hexagonal Hf5GaSn3 in P63/mcm, hexagonal
functional: r²SCAN
volume: 20.7 Å3/atom

rhombohedral Mg2RhCu3 in R-3m, rhombohedral
functional: r²SCAN+rVV10
volume: 14.3 Å3/atom

triclinic NaAg15Al16Te8Se24 in P1, triclinic
functional: HSEsol
volume: 25.5 Å3/atom

tetragonal FeCuAl in P4/nmm, tetragonal
functional: r²SCAN+rVV10
volume: 12.2 Å3/atom

tetragonal In2SnBi in P4mm, tetragonal
functional: r²SCAN+rVV10
volume: 27.7 Å3/atom

C15 ZrFe2 in Fd-3m, cubic
functional: r²SCAN
volume: 14.9 Å3/atom
experimental value: volume = 14.83 Å³/atom (diffraction)

monoclinic Y5Ga3 in C2/c, monoclinic
functional: r²SCAN
volume: 26.2 Å3/atom
experimental value: Y5Ga3 (P4/ncc): volume = 25.85 Å³/atom (diffraction)

orthorhombic SrTm2O4 in Pnma, orthorhombic
functional: r²SCAN
volume: 14.0 Å3/atom
experimental value: volume = 14.26 Å³/atom (diffraction)

Ruddlesden-Popper Sr2NdMn2O7
functional: r²SCAN
volume: 12.3 Å3/atom

PbTeO3 in P41
functional: r²SCAN+rVV10
volume: 16.7 Å3/atom
experimental value: PbTeO3 (C2/c): volume = 17.46 Å³/atom (295 K, diffraction)

BaAg2SiTe4 in I222
functional: r²SCAN
volume: 32.6 Å3/atom

rhombohedral TiTa4W3 in R3m, rhombohedral
functional: r²SCAN
volume: 16.9 Å3/atom

La8LuSc7O24 in P-1
functional: HSE06
volume: 13.4 Å3/atom

EuY2O4 in Fd-3m
functional: r²SCAN+rVV10
volume: 16.3 Å3/atom

double perovskite Sr2CuTeO6
functional: r²SCAN+rVV10
volume: 12.4 Å3/atom
experimental value: volume = 12.49 Å³/atom (diffraction)

orthorhombic CaNi2Al in Pmma, orthorhombic
functional: r²SCAN
volume: 16.8 Å3/atom

D022 HfAl3 in I4/mmm, tetragonal
functional: r²SCAN
volume: 17.0 Å3/atom

hexagonal Mn2GeC in P63/mmc, hexagonal
functional: r²SCAN+rVV10
volume: 11.1 Å3/atom

Ra4ZrO6 in R-3c
functional: r²SCAN
volume: 19.9 Å3/atom

orthorhombic MgSb2O6 in Pbcn, orthorhombic
functional: r²SCAN
volume: 11.3 Å3/atom
experimental value: MgSb2O6 (P42/mnm): volume = 10.97 Å³/atom (diffraction)

arsenopyrite-type FeAsSe
functional: r²SCAN
volume: 15.8 Å3/atom

cubic Ra2HoSbO6 in Fm-3m, cubic
functional: r²SCAN
volume: 15.3 Å3/atom

hexagonal Sr2Mg12Pd7 in P-6, hexagonal
functional: r²SCAN+rVV10
volume: 20.2 Å3/atom

rock-salt HfN in Fm-3m, cubic, treated as non-magnetic
functional: r²SCAN
volume: 11.6 Å3/atom
experimental value: HfN (Fm-3m): volume = 11.53 Å³/atom (diffraction)

orthorhombic Rh2Sb in Pnma, orthorhombic
functional: r²SCAN+rVV10
volume: 15.9 Å3/atom
experimental value: volume = 15.89 Å³/atom (diffraction)

CuP in F-43m
functional: r²SCAN
volume: 17.1 Å3/atom

monoclinic BiCoO(PO4) in P21/c, monoclinic
functional: r²SCAN+U
volume: 12.8 Å3/atom
experimental value: volume = 12.71 Å³/atom (293 K, diffraction)

monoclinic LaNb3O9 in P21/m, monoclinic
functional: HSE06
volume: 14.8 Å3/atom

orthorhombic SrRh4As3 in Pnma, orthorhombic
functional: r²SCAN
volume: 18.2 Å3/atom

BaCa2MgSi2O8 in P-3
functional: r²SCAN
volume: 12.4 Å3/atom
experimental value: volume = 12.38 Å³/atom (diffraction)

cubic CuIn5O8 in F-43m, cubic
functional: r²SCAN+rVV10
volume: 13.2 Å3/atom

monoclinic Sb3Te2S2 in C2/m, monoclinic
functional: r²SCAN+rVV10
volume: 29.4 Å3/atom